{"compound": "Pb2MoO5 (lead oxymolybdate)", "space_group": "No. 99", "method": "DFT-r2SCAN", "net magnetic moment μ [Bohr magnetons per atom]": 0.00}
{"compound": "LaIrGa", "space_group": "No. 189", "system": "spin-paired calculation", "method": "DFT-r2SCAN", "modulus of rigidity [GPa]": 13, "Young's modulus of elasticity [GPa]": 35}
{"compound": "EuIrGa3", "space_group": "No. 107", "method": "DFT-r2SCAN", "density ρ [g cm⁻³]": 9.38, "cohesive energy Ec [eV atom⁻¹]": 4.19, "electronic density of states at the Fermi level N(EF) [per eV per atom]": 0.60}
{"compound": "AlCrO3", "space_group": "R32", "method": "r2SCAN+rVV10", "V/N [Å³ per atom]": 9.0}
{"compound": "LuSF", "space_group": "No. 164", "method": "DFT-PBE", "formation energy per atom [eV atom⁻¹]": -2.89}
{"compound": "SrAl2Ge2", "space_group": "P-3m1", "method": "r2SCANh", "V/N [Å³ per atom]": 23.0}
{"compound": "Pd3Pb", "space_group": "No. 221", "expt.": "volume = 16.16 Å³/atom (diffraction)", "method": "DFT-r2SCAN", "V/N [Å³ per atom]": 16.9}
{"compound": "CsN3 (caesium azide)", "space_group": "No. 166", "method": "r2SCAN+rVV10", "theoretical Eg [eV]": 4.13}
{"compound": "Y3Cu3As4", "space_group": "No. 166", "method": "r2SCAN+rVV10", "formation energy per atom [eV atom⁻¹]": -1.08}
{"compound": "Hg3AsSeI", "space_group": "No. 143", "method": "r2SCAN+rVV10", "net magnetic moment μ [Bohr magnetons per atom]": 0.00}
{"compound": "GdIrSi", "space_group": "Pnma", "method": "DFT-r2SCAN", "modulus of rigidity [GPa]": 67.1, "Young's modulus of elasticity [GPa]": 174}
{"compound": "Pt2CrO6", "space_group": "No. 6", "method": "r2SCAN+U", "net magnetic moment μ [Bohr magnetons per atom]": 0.22}